DFT results

InNbO<sub>4</sub> (indium niobate) [F-43m] by SevenNet-0 (machine-learned potential) -> volume 31 Å³ per atom [measured: InNbO4 (P2/c): volume = 11.96 Å³/atom (diffraction)]
O12 Si1 Sn5 [Cm] by r²SCAN -> volume 16 Å³ per atom
As2 In5 Sb3 [C2] by r²SCAN+SOC -> volume 32 Å³ per atom
half-Heusler ScRhTe by rev-vdW-DF2 -> volume 21 Å³ per atom
delafossite CuInO2 [R-3m], -0.75% uniaxial strain along [11-20] by r²SCAN -> volume 14 Å³ per atom [measured: unstrained CuInO2 (R-3m): volume = 13.60 Å³/atom (diffraction)]
Bi2O2S [Fmmm] by HSE06 -> volume 17 Å³ per atom
rhombohedral aluminum carbide, -0.75% biaxial strain in the (11-20) plane by r²SCAN -> volume 11 Å³ per atom [measured: unstrained Al4C3 (R-3m): volume = 11.42 Å³/atom (diffraction)]
Ag2 Nb3 [Fmmm] by r²SCAN -> volume 18 Å³ per atom
Ba2AuBi [Fm-3m] by LDA -> volume 33 Å³ per atom
Nb1 Ni1 Ru1 W1 [P-1] by HSE06 -> volume 14 Å³ per atom
Ba<sub>2</sub>CaWO<sub>6</sub> (barium calcium tungstate) [C2/m], +1% uniaxial strain along [001] by LDA -> volume 14 Å³ per atom [measured: unstrained Ba2CaWO6 (I4/m): volume = 14.81 Å³/atom (diffraction)]
Cu3 Ir4 [R3], at 20 GPa by optB86b-vdW -> volume 13 Å³ per atom
Al1 Ga1 P2 [P-4m2], 3 + 3 superlattice by PET-OMat-S+D3(BJ) (machine-learned potential) -> volume 20 Å³ per atom
2H-MoTe2 [P63/mmc] by LDA -> volume 24 Å³ per atom [measured: volume = 24.96 Å³/atom (diffraction)]
Ga1 In3 [Pm-3m] by PET-OMAD-S (machine-learned potential) -> volume 24 Å³ per atom
Pt3Rh [P63/mmc] by r²SCAN -> volume 15 Å³ per atom
Cs2MgC2O6 [R-3m] by PBEsol0 (remark: doubtful: it relaxed to a cell whose proportions differ from the given one's by over 8%) -> volume 15 Å³ per atom
Cd1 Cu2 S2 Se2 Si1 [Fmm2], at 0.5 GPa by mBEEF -> volume 21 Å³ per atom
B7 N4 P3 [I-4m2], at 1.5 GPa by PET-OMAD-S (machine-learned potential) -> volume 8 Å³ per atom
LiCaAs [P-6m2] by PET-OMat-S (machine-learned potential) -> volume 22 Å³ per atom
Ni1 P1 Se1 [P3m1] by BEEF-vdW -> volume 17 Å³ per atom
Rb4AlGa3Si2Ge2 [Imm2] by PET-MAD-S 1.6+D3(BJ) (machine-learned potential) -> volume 29 Å³ per atom
Ag1 Cl1 S1 Sr1 [P4/nmm], -2.4% uniaxial strain along [001] by r²SCAN -> volume 23 Å³ per atom
Cu3 Hg2 Zn1 [P-3m1] by r²SCAN -> volume 15 Å³ per atom
Mo (molybdenum) [Fddd] by PBEsol -> volume 16 Å³ per atom [measured: Mo (Im-3m): volume = 15.57 Å³/atom (diffraction)]
Au3 Cu1 F8 [C2/m] by HSE06+D3(BJ) -> volume 15 Å³ per atom
RbReCl6 [R-3], +1% biaxial strain in the (10-10) plane by r²SCAN -> volume 27 Å³ per atom
Al1 Ni4 Y1 [Cmmm] by r²SCAN -> volume 14 Å³ per atom
Cl6 Na1 Rb1 Te1 [P312] by r²SCAN -> volume 34 Å³ per atom
O8 Si1 Sn1 Zn4 [I-4] by r²SCAN -> volume 12 Å³ per atom
BaMgSb [I4/mmm] by HSE06 -> volume 33 Å³ per atom
In1 Sb1 Sc2 [R-3m] by PBEsol -> volume 25 Å³ per atom